Simulation summary

crystal  symmetry  system  theory  remark  highest optical phonon frequency at Γ [cm⁻¹]  experiment
wurtzite indium arsenide  P63mc  uniaxially strained by +1.6% along [0001]  LDA  without LO-TO splitting  216  InAs (P63mc): highest zone-centre phonon 217.2 cm⁻¹ (nanostructure, 78 K, Raman scattering)
VCr2SiC4  P3m1  -  r2SCAN  without LO-TO splitting  769  -
SnPt2Rh  P4/mmm  uniaxially strained by -2.4% along [110]  PET-OMat-S (machine-learned potential)  without LO-TO splitting  198  -
vanadyl phosphate  P4/nmm  -  r2SCAN+D3(BJ)  without LO-TO splitting  1138  -
PbCd3S4  Cm  on the lattice of PbCd3Se4  r2SCAN  without LO-TO splitting  264  -
Ta2GaAlO8  Cm  -  r2SCAN  without LO-TO splitting  947  -
cubic CaGeO3 perovskite  Pm-3m  -  r2SCAN  without LO-TO splitting  713  -
La2Pt2Al  Immm  on the lattice of La2Ni2Al  r2SCAN  without LO-TO splitting  332  -
Ti2CSi  P63/mmc  +1.5% biaxial strain in the (0001) plane  r2SCAN  without LO-TO splitting  611  -
Pt3Co  I4/mmm  -  PBEsol  without LO-TO splitting  204  -
magnesium metavanadate  C2/m  under 4 GPa pressure  PBEsol  without LO-TO splitting  928  MgV2O6 (monoclinic brannerite-type, C2/m) at ambient pressure: highest zone-centre phonon 922 cm⁻¹ (powder, 300 K, Raman)
BAl2P2As  P3m1  -  PET-MAD-S 1.6+D3(BJ) (machine-learned potential)  without LO-TO splitting  664  -